{"compound": "Hf2Ge", "system": "(101) surface slab, about 8 Å thick, with Zn for the outermost Hf", "method": "DFT-PBEsol", "⟨dNN⟩ [Å]": 2.678, "geometric thickness (center to center of the outermost atoms) [Å]": 6.457, "nearest-neighbour distance from a substitution site to the rest of the slab [Å]": 2.575}
{"compound": "Al2GaLi3O6", "space_group": "C2/m, no. 12", "method": "HSE06@PBE", "computed maximum bandgap in the neighbourhood of the Fermi energy [eV]": 6.990, "computed energy gap between occupied and unoccupied states [eV]": 6.990}
{"compound": "Co2GeSi", "space_group": "P21, no. 4", "system": "(001) face, 17.9 Å film", "method": "DFT-PBE", "WF [eV]": 4.51}
{"compound": "PbSiAs2", "space_group": "R3m, no. 160", "system": "Al_Si center, under -1.5% of biaxial strain in the (0001) plane (on the ordered crystal's own axes), 1 in 7", "method": "PBE+D3(BJ)", "remark": "doubtful", "lattice parameter c [Å]": 26.24, "atomic volume change ΔΩ/Ω0 [%]": 0.439}
{"compound": "InAl2P3", "space_group": "P3m1", "system": "(11-20) surface, 4.0 Å film", "method": "DFT-PBE", "⟨dNN⟩ [Å]": 2.346, "slab thickness between the outermost nuclei [Å]": 2.705, "smallest interatomic separation [Å]": 2.305}
{"compound": "CsBr", "space_group": "I4/mmm, no. 139", "system": "neutral H_i center, under -1.5% of biaxial strain in the (001) plane, 32-atom cell, Br-rich", "method": "DFT-PBEsol", "remark": "doubtful: it includes the strain energy of another functional's geometry", "formation enthalpy [eV]": 2.17}
{"compound": "CSi7", "space_group": "Amm2, no. 38", "system": "neutral V_Si center (site 2 of 5), 32-atom cell, C-rich", "method": "DFT-r2SCAN", "remark": "doubtful: it includes the strain energy of another functional's geometry", "formation enthalpy [eV]": 2.41}
{"compound": "B20 NiSi", "method": "DFT-r2SCAN", "cell volume per atom [Å3/atom]": 11.1, "observed": "NiSi (Pnma): volume 12.15 Å³/atom (diffraction)"}
{"compound": "Na2KAsO4", "space_group": "I-42m, no. 121", "system": "(100) face, 5.7 Å film", "method": "DFT (LDA)", "remark": "doubtful: it includes the strain energy of another functional's geometry", "surface energy [J/m²]": 0.64}
{"compound": "GeSiO4", "space_group": "Cmmm", "system": "(010) surface, 9.3 Å film", "method": "vdW-DF-cx", "ionization potential [eV]": 7.56}
{"compound": "Ru4NbTaSc2Si4", "space_group": "Pm, no. 6", "method": "DFT-r2SCAN", "ρ_calc [g/cm3]": 7.990, "⟨dNN⟩ [Å]": 2.524, "lattice constant a [Å]": 6.312, "length of lattice vector b [Å]": 4.010, "lattice parameter c [Å]": 7.230, "lattice parameter β (conventional cell) [deg]": 90.03}
{"compound": "Ga6NbTa", "space_group": "C2/m, no. 12", "method": "DFT-PBE", "lattice constant a [Å]": 9.580, "length of lattice vector b [Å]": 3.833, "lattice parameter c [Å]": 7.666}
{"compound": "MoTiC", "space_group": "P3m1, no. 156", "system": "neutral Ti_i center, 27-atom cell", "method": "DFT-PBEsol", "largest displacement magnitude among host-lattice atoms [Å]": 0.226}
{"compound": "LiRbO", "space_group": "Pnma, no. 62", "method": "SevenNet-0 (machine-learned potential)", "cell volume per atom [Å3/atom]": 18.0, "observed": "volume 17.11 Å³/atom (diffraction)"}
{"compound": "SiO2", "system": "(001) surface slab, about 9 Å thick", "method": "HSEsol", "ionization potential [eV]": 9.42}
{"compound": "CuNiCo", "system": "(100) surface slab, about 12 Å thick ({0001} on the underlying hexagonal axes)", "method": "DFT-r2SCAN", "WF [eV]": 5.31}
{"compound": "TiGeO4", "space_group": "Cmmm, no. 65", "system": "(100) face, 6.4 Å film", "method": "DFT-PBEsol", "surface energy [J/m²]": 0.48}
{"compound": "YFeAsS", "space_group": "P4/nmm, no. 129", "system": "(100) face, 6.7 Å film", "method": "SevenNet-l3i5 (machine-learned potential)", "surface energy [J/m²]": -0.10}
{"compound": "AlOF", "space_group": "Pmmn", "system": "sheet, 3 layers", "method": "r2SCAN+D4", "computed energy band gap [eV]": 6.44}
{"compound": "scheelite-type MoPbO4", "method": "DFT-PBEsol", "formation energy from the elements [eV/atom]": -1.85, "observed": "formation enthalpy -1060 kJ/mol (solution calorimetry)"}
{"compound": "In6N5P", "space_group": "P3m1", "system": "Sn substituting for In (site 6 of 6), 16.7% Sn", "method": "PBE+D2", "average DOS within approximately ±0.4 eV of the Fermi level [states/eV per atom]": 0.155}
{"compound": "Ta4NbN5", "space_group": "P-6m2", "system": "neutral H interstitial, 40-atom cell", "method": "DFT-r2SCAN", "remark": "doubtful: the average over energy may be far from the value at the Fermi level itself, and can even change the other way", "average DOS within approximately ±0.4 eV of the Fermi level [states/eV per atom]": 0.065}
{"compound": "NiPtGeSi", "space_group": "Pmn21, no. 31", "method": "DFT-PBEsol", "average DOS within approximately ±0.2 eV of the Fermi level [states/eV per atom]": 0.266}
{"compound": "HfMoSe3Te", "space_group": "P3m1", "system": "neutral Te-on-Hf antisite, 24-atom cell, from the pure elements", "method": "MACE-MPA-0 (machine-learned potential)", "remark": "doubtful: it includes the strain energy of another functional's geometry", "formation enthalpy [eV]": 3.85}
{"compound": "Ga6PAs2Sb3", "space_group": "Pm, no. 6", "method": "DFT (LDA)", "formation energy from the elements [eV/atom]": -0.22}
{"compound": "VTiO4", "space_group": "Pc, no. 7", "method": "DFT-PBEsol", "average DOS within approximately ±0.4 eV of the Fermi level [states/eV per atom]": 0.350, "spin polarisation in the vicinity of the Fermi level [%]": 84.23, "largest on-site spin moment [μB]": 0.942}
{"compound": "NaBiS2", "space_group": "R-3m", "system": "(11-20) surface, 6.0 Å film", "method": "HSE06@PBE", "computed energy band gap [eV]": 1.03, "observed": "NaBiS2 (alloy, Fm-3m): band gap 1.4 eV (nanostructure, optical absorption)"}
{"compound": "L10 PtPd", "space_group": "P4/mmm, no. 123", "system": "neutral O_i center, 32-atom cell", "method": "DFT-PBE", "remark": "doubtful", "average DOS within approximately ±0.4 eV of the Fermi level [states/eV per atom]": 1.400}
{"compound": "WSeS", "space_group": "P-3m1, no. 164", "method": "DFT (LDA)", "computed maximum bandgap in the neighbourhood of the Fermi energy [eV]": 0.744, "computed energy gap between occupied and unoccupied states [eV]": 0.744, "observed": "WSeS (P3m1): optical gap 1.89 eV (film, 1 layer, 4 K, reflectance contrast and photoluminescence)"}
{"compound": "defect stannite Ga2ZnS4", "system": "(101) face, 4.6 Å film", "method": "DFT-PBEsol", "ionization potential [eV]": 6.31}
{"compound": "romarchite (SnO)", "system": "In_Sn center, 25% In", "method": "r2SCAN+D3(BJ)", "average DOS within approximately ±0.4 eV of the Fermi level [states/eV per atom]": 0.153}
{"compound": "wurtzite ZnO", "space_group": "P63mc", "system": "(11-20) surface, 9.9 Å film", "method": "MACE-MPA-0+D3(BJ) (machine-learned potential)", "surface energy [J/m²]": 1.25}